- PdNi(11-20) (#187), 9.3 Å film: MACE-MPA-0 (machine-learned potential) surface energy 1.62 J/m²
- indium, (001) film, about 13 Å thick: WC calculated band gap 0.00 eV
- CaGaN (P4/nmm): PBEsol (remark: doubtful) density of states within about 0.4 eV of the Fermi level 0.142 states/eV per atom
- In4As2PSb (#111): LDA bulk modulus 58 GPa
- Sr3CaMg8 (#156): PET-MAD-S 1.6 (machine-learned potential) transverse speed of sound in a polycrystal 2.765 km/s, elastic Debye temperature 289.3 K
- Sb4AsTe4Br, neutral Te vacancy (site 1 of 4) in a sheet, 20-atom cell: HSE06@PBE calculated widest gap near the Fermi level 0.536 eV, calculated gap between filled and empty levels 0.536 eV
- CoPt3Ni2 (#123): PBEsol transverse speed of sound in a polycrystal 2.611 km/s, elastic Debye temperature 370.9 K
- PtZnGa8, (010) film, about 12 Å thick (on the ordered crystal's own axes), with Ge for the outermost Ga: PBE density of states within about 0.2 eV of the Fermi level 0.429 states/eV per atom
- HZO(100) (#59), 7.2 Å film: PBE electron affinity 2.36 eV
- MgZnSe2(11-20) (#156), 6.2 Å film: PW91 electron affinity 3.60 eV
- RuRhAl2(110) (#123), 6.3 Å film: PBE (remark: doubtful: it includes the strain energy of another functional's geometry) surface energy 2.15 J/m²
- ZnSnO3 (C2/m), (100) surface, 12.6 Å film: SevenNet-0 (machine-learned potential) surface energy 0.56 J/m²
- WSSe (P-3m1), sheet, 1 layer: PBE+D3(BJ) (remark: doubtful) electron affinity 3.97 eV
- Li2PtGa(110) (#216), 8.5 Å film: PBEsol surface energy 1.07 J/m²
- rock-salt cesium fluoride (#225): PBEsol volume 26.4 Å³ per atom; vs experimental value: volume 27.11 Å³/atom (diffraction)
- lanthanum yttrium oxide(11-20) (#156), 7.6 Å film: PBEsol calculated band gap 2.90 eV
- HfTa2Nb2C5 (#44): PET-OMAD-S (machine-learned potential) shear modulus (Hill average) 152.5 GPa, Young's modulus (Hill average) 386.7 GPa, Poisson's ratio (Hill average) 0.268, longitudinal speed of sound in a polycrystal 6.425 km/s, transverse speed of sound in a polycrystal 3.616 km/s, elastic Debye temperature 535.4 K
- Ge2N2O(010) (#36), 8.7 Å film: LDA electron affinity 4.92 eV
- Ta3NbS8 (P-3m1), sheet, 3 layers: rVV10 work function 5.34 eV
- 2H-tin(IV) sulfide, sheet, 5 layers: LDA electron effective mass 0.37 electron masses
- GaAlTeO6(100) (#113), 6.9 Å film: HSE06@PBE calculated band gap 2.76 eV
- Hf4Ti4Si5 (#65): PBE density of states within about 0.4 eV of the Fermi level 0.846 states/eV per atom
- Zr2AlN MAX phase(10-10), 14.0 Å film: LDA (remark: doubtful: it includes the strain energy of another functional's geometry) surface energy 2.55 J/m²
- AlGaAs2 (#8): HSE06@PBE calculated smallest direct gap 1.891 eV